Computed values

When the (010) facet of Ga3AlPAs3 in Cm, no. 8 (6.0 Å thick) is calculated with HSE06@PBE, the E_vac − E_VBM is 5.61 eV.
We ran LDA on the (110) facet of rutile-type silica (8.9 Å thick) and found that its E_vac − E_VBM is 8.02 eV. As measured, SiO2 (amorphous) has an ionisation energy of 9.4 eV.
When a two-dimensional crystal of rhombohedral antimony selenide in R-3m, no. 166 (2-layer stack) is calculated with r2SCAN+rVV10, the E_vac − E_VBM is 5.36 eV. Experiment gives Sb2Se3 (orthorhombic, Pbnm setting, Pnma) an ionisation energy of 5.13 eV ((100) face, XPS valence band edge and secondary electron cut-off).
We ran GGA-PBEsol on the (010) facet of In4P3As in Cm, no. 8 (8.4 Å thick) and found that its E_vac − E_VBM is 5.32 eV.
We ran r2SCAN+rVV10 on a sheet of GeSb2Se4 in R3m (1 layer) (remark: doubtful) and found that its E_vac − E_VBM is 5.82 eV.
We ran revTPSS on the (110) facet of zinc-blende hafnium carbide in F-43m, no. 216 (7.1 Å thick) and found that its E_vac − E_VBM is 3.29 eV.
When a (100) film of Al5P3As2 (about 8 Å thick ({110} on the underlying cubic axes), with Sb for the outermost As) is calculated with GGA-PBE, the E_vac − E_VBM is 5.41 eV.
We ran PBE+D3(BJ) on a sheet of BiInSe2Te in R3m (2 layers) (remark: doubtful) and found that its E_vac − E_VBM is 5.44 eV.
We ran PBE+D3(BJ) on a two-dimensional crystal of WMoSe2Te2 in Pm, no. 6 (1 ML) and found that its E_vac − E_VBM is 4.87 eV.
When the (110) facet of rock-salt magnesium oxide (12.0 Å thick) is calculated with GGA-PBE, the E_vac − E_VBM is 4.66 eV. In experiments on MgO (Fm-3m), the ionisation energy is 6.7 eV (MIES).
We ran LDA on a two-dimensional crystal of ZrSnS4 (zirconium tin sulfide) in C2/m, no. 12 (3-layer stack) and found that its E_vac − E_VBM is 6.65 eV.
When the (100) surface of Pb3CdTe4 in C2/m (21.9 Å film) is calculated with r²SCAN, the E_vac − E_VBM is 4.25 eV.
We ran r²SCAN on the (100) surface of In2BAs3 in Imm2 (5.9 Å film) and found that its E_vac − E_VBM is 5.05 eV.
We ran LDA on the (11-20) facet of Mg2SSe in R3m, no. 160 (10.1 Å thick) and found that its E_vac − E_VBM is 6.37 eV.
When a film with its surfaces parallel to the (100) planes of LaZnSbO (~8 Å thick, indexed on the ordered crystal's axes, outermost Sb replaced by Bi) is calculated with GGA-PBEsol, the E_vac − E_VBM is 2.84 eV.
We ran r²SCAN on the (001) facet of rock-salt aluminum nitride (18.2 Å thick) and found that its E_vac − E_VBM is 4.86 eV. When AlN (P63mc) is measured, the ionisation energy is 9.5 eV (air-exposed epitaxial film, unchanged after sputter and anneal, synchrotron ARUPS).
We ran HSE on a sheet of WS2 and found that its E_vac − E_VBM is 6.14 eV.
We ran PBE+D3(BJ) on a two-dimensional crystal of gallium(II) sulfide in R3m, no. 160 (2-layer stack) and found that its E_vac − E_VBM is 5.93 eV. As measured, GaS (P63/mmc) has an ionisation energy of 6.5 eV (ultraviolet photoemission in ultrahigh vacuum).
We ran r2SCAN+rVV10 on a two-dimensional crystal of MoSSe in P63mc, no. 186 (4-layer stack) (remark: doubtful) and found that its E_vac − E_VBM is 3.73 eV.
When a two-dimensional crystal of InGaS2 (indium gallium sulfide) in R3m, no. 160 (1 ML) is calculated with LDA (remark: doubtful), the E_vac − E_VBM is 6.25 eV.
We ran MS2 on the (110) facet of B3 aluminum phosphide (11.7 Å thick) and found that its E_vac − E_VBM is 6.05 eV.
We ran GGA-PBEsol on the (100) surface of TaVO5 in Pmn21 (3.8 Å film) and found that its E_vac − E_VBM is 7.11 eV.
When a two-dimensional crystal of TiPtSe2Te2 in Cm, no. 8 (1 ML) is calculated with LDA (remark: doubtful), the E_vac − E_VBM is 4.97 eV.
When the (11-20) facet of 2H-zinc sulfide (7.7 Å thick) is calculated with PBE+D3, the E_vac − E_VBM is 6.28 eV. As measured, ZnS (phase not stated) has an ionisation energy of 7.5 eV.